{"compound": "chalcopyrite CuInS₂", "system": "(001) in-plane biaxial strain of +3%", "experimental value": "unstrained CuInS2 (I-42d): volume = 21.22 Å³/atom (diffraction)", "method": "HSE", "V/N [Å^3/atom]": 22}
{"compound": "SnSe", "space_group": "I4/m", "experimental value": "SnSe (Fm-3m): volume = 27.27 Å³/atom (diffraction)", "method": "LDA", "V/N [Å^3/atom]": 30}
{"compound": "In2Al3P5", "space_group": "I-4m2", "method": "PET-MAD-S 1.6 (machine-learned potential)", "V/N [Å^3/atom]": 22}
{"compound": "Hf₂Zr₃Rh", "space_group": "R3̄m", "method": "r²SCAN", "V/N [Å^3/atom]": 21}